{"formula": "face-centered cubic platinum", "lab value": "volume = 15.09 Å³/atom (diffraction)", "xc": "EAM (force field)", "atomic volume [Å³/atom]": 16}